Computed values

Compound & Space group & measured & Theory & Volume per atom [Å^3/atom] \\
\hline
1T-titanium disulphide & - & volume = 18.96 Å³/atom (diffraction) & r2SCAN+rVV10 & 19.3 \\
CaNi$_2$Pd & R-3m, No. 166 & - & DFT-r2SCAN & 15.6 \\